First-principles data

Ga2 O5 Si1 (space group Pnnm, no. 58)
functional: DFT-HSE06
computed band gap: 5.40 eV

Sc6MgNi2 (space group Immm)
functional: DFT-r2SCAN
computed band gap: 0.00 eV

O4 Sn1 V1 (space group P2/c, no. 13)
functional: DFT-HSE06
computed band gap: 2.49 eV

RbZnScTe3 (space group Cmcm)
functional: G0W0 with spin-orbit coupling
computed band gap: 2.05 eV

double perovskite Ba<sub>2</sub>YSbO<sub>6</sub>
functional: DD-r²SCANH with spin-orbit coupling
computed band gap: 7.01 eV

Al1 Cu1 Ni1 (space group P-3m1, no. 164)
functional: DFT-r2SCAN
computed band gap: 0.00 eV

Cu1 Ga1 Te4 Zn2 (space group I-4, no. 82)
functional: DD-r²SCANH with spin-orbit coupling
computed band gap: 1.29 eV

O15 Sr5 Ta4 (space group P-3m1, no. 164)
functional: GW (G0W0 from r²SCAN)
computed band gap: 5.24 eV
experiment: band gap 4.51 eV (powder, optical absorption)

selenium oxydifluoride (space group Pca2<sub>1</sub>, no. 29)
functional: DFT-HSE06
computed band gap: 5.50 eV

rhombohedral germanium monotelluride
functional: r²SCANh
computed band gap: 0.84 eV
experiment: band gap 0.6 eV (distorted rock salt)

Al1 Ga3 Se4 (space group P6<sub>3</sub>mc, no. 186)
functional: DFT-HSE06
computed band gap: 1.83 eV

spinel zinc chromite
functional: DFT-HSE06
computed band gap: 4.59 eV